In the lab, Ba2BiTaO6 (R-3) shows a band gap of 3.2 eV (film, 40 nm, optical absorption).
Q: What does PBEsol give for Ba2BiTaO6 (space group R-3) (-1% biaxial strain in the (0001) plane)?
A: The theoretical minimum direct band gap is 2.605 eV.

Q: What does PW91 give for vacancy-ordered double perovskite Rb2SnBr6 (in the K2SnBr6 lattice)?
A: The theoretical bandgap energy is 1.10 eV.

As measured, RbTaO3 (C2/m) has a = 9.589, b = 8.505, c = 8.135 Å (X-ray diffraction, on the paper's own axes).
Q: What does PBEsol give for monoclinic RbTaO3 (+1.2% strain applied along the [010] axis)?
A: The a-axis length is 9.570 Å, the unit cell dimension b is 8.617 Å, the c-axis lattice parameter is 8.094 Å, the D_calc is 6.283 g/cm^3, the average nearest-neighbour interatomic distance is 2.089 Å and the shortest O–X distance (X in the first shell) is 1.823 Å.

Task: estimate the PBE result for La2ScAlO6 (space group No. 123) (in the La2CoAlO6 lattice).
Answer: theoretical bandgap energy 2.97 eV

Task: estimate the PBE result for Sr2GeSi2O8 (space group No. 100) (remark: doubtful).
Answer: average Ge-site bond length (first coordination sphere) 1.739 Å

Q: What does PBEsol give for NaAgH2O2 (space group No. 28)?
A: The shear modulus (VRH average) is 13.94 GPa, the VRH Young's modulus is 36.86 GPa, the Poisson's ratio from the Hill-averaged bulk and shear moduli is 0.322, the longitudinal wave speed cL in a polycrystal is 3.441 km s⁻¹ and the aggregate shear-wave velocity VS is 1.763 km s⁻¹.

Q: What does PW91 give for AlBAs2 (space group R3m) (+3% uniaxial strain along [0001])?
A: The theoretical bandgap energy is 0.36 eV.

Task: estimate the PET-MAD-S 1.6 (machine-learned potential) result for HfTa4C5 (space group No. 12) (-1.6% strain applied along the [010] axis).
Answer: strain energy 2.877 meV per atom and uniaxial tensile stress (negative in compression) -4.932 GPa

Q: What does PBEsol give for Sn3PbSeS3 (space group No. 71)?
A: The shear modulus (VRH average) is 31.70 GPa, the VRH Young's modulus is 80.79 GPa, the maximum zone-centre phonon frequency ω_max of the modelled cell is 244.5 1/cm, the energy difference ΔE with respect to the P4/mmm ordered configuration is -8.827 meV per atom, the Poisson's ratio from the Hill-averaged bulk and shear moduli is 0.274 and the longitudinal wave speed cL in a polycrystal is 4.063 km s⁻¹.

Task: estimate the PBEsol result for W2Mo5N7 (space group P-6m2) (+3% biaxial strain in the (0001) plane, other dimensions held).
Answer: D(E) averaged from about 0.4 eV below to about 0.4 eV above EF 0.600 states/eV per atom, strain energy 44.19 meV per atom and avg. in-plane stress (+ = tension) 22.24 GPa

As measured, unstrained C (diamond, Fd-3m) has a highest zone-centre phonon of 1332 cm⁻¹ (single crystal, Raman).
Task: estimate the PBE+D3(BJ) result for C (space group Fd-3m) (+2% biaxial strain in the (001) plane, other dimensions held) (remark: without LO-TO splitting).
Answer: ω_max(Γ) 1265 1/cm

Task: estimate the r²SCAN result for LiNiPO4 (space group Pnma).
Answer: total magnetic moment per atom 0.00 μ_B/atom

Task: estimate the PBE result for TaVMoC3 (space group P3m1).
Answer: formation energy per atom -0.33 eV per atom

Q: What does PBE give for ordered Al0.5In1.5SbBi (space group No. 42) (+2% strain applied along the [010] axis)?
A: The D(E) averaged from about 0.2 eV below to about 0.2 eV above EF is 0.320 states/eV per atom, the strain energy is 0.973 meV per atom and the uniaxial tensile stress (negative in compression) is 0.514 GPa.

Task: estimate the PBE result for NiCu4 (space group No. 12) (ε_biax = +1.5% in the (001) plane).
Answer: a-axis length 8.576 Å, unit cell dimension b 2.589 Å, c-axis lattice parameter 6.240 Å, D_calc 8.773 g/cm^3, average nearest-neighbour interatomic distance 2.519 Å and shortest Ni–X distance (X in the first shell) 2.513 Å

Task: estimate the PBE result for Ta2O5 (space group Pmmn) (-1.5% uniaxial strain along [001]).
Answer: direction-averaged hole mass mh (harmonic mean) 1.971 m_e

Q: What does PBE give for MoHfP2 (space group P-3m1) (+3.6% uniaxial strain along [11-20])?
A: The D(E) averaged from about 0.2 eV below to about 0.2 eV above EF is 0.447 states/eV per atom, the strain energy is 10.99 meV per atom and the uniaxial tensile stress (negative in compression) is 6.008 GPa.

As measured, LiI (Fm-3m) has a Poisson's ratio of 0.262 (NaCl structure, polycrystal, 298 K, Voigt-Reuss-Hill average of single-crystal constants, from single-crystal elastic constants), a longitudinal speed of sound of 2.85 km/s (298 K), a transverse speed of sound of 1.608 km/s (isotropic speed) and a Debye temperature of 177 K (NaCl structure, 298 K, from elastic constants, from room-temperature elastic constants).
Task: estimate the SCAN result for LiI (space group Fm-3m).
Answer: Poisson's ratio from the Hill-averaged bulk and shear moduli 0.235, longitudinal wave speed cL in a polycrystal 3.190 km s⁻¹, aggregate shear-wave velocity VS 1.876 km s⁻¹ and θD^el 205.6 K

Task: estimate the PET-OMAD-S (machine-learned potential) result for t-ZrO2 (ε_biax = +2.4% in the (001) plane).
Answer: strain energy 20.71 meV per atom and avg. in-plane stress (+ = tension) 12.02 GPa

Task: estimate the r²SCAN result for KBaI3 (space group No. 148).
Answer: D_calc 3.500 g/cm^3, average nearest-neighbour interatomic distance 3.456 Å, a-axis length 8.873 Å, c-axis lattice parameter 23.26 Å and shortest interatomic distance involving Ba 3.440 Å

Q: What does PBE give for ordered InGa0.5Al0.5S3 (space group No. 187) (remark: without LO-TO splitting)?
A: The ω_max(Γ) is 415 1/cm.

Measurements on unstrained SiC (cubic, F-43m) find a smallest direct gap of 6.0 eV (300 K).
Q: What does PBEsol give for beta-SiC (ε_biax = +1.5% in the (001) plane)?
A: The theoretical minimum direct band gap is 4.390 eV.

Q: What does HSE06 give for SnGeBi2Te5 (space group No. 160) (remark: doubtful: the gap is so narrow that the bands may be crossed or inverted)?
A: The theoretical minimum direct band gap is 0.174 eV.

Q: What does PBEsol give for WNb3 (space group No. 123)?
A: The cell volume per atom is 16.9 Å3/atom.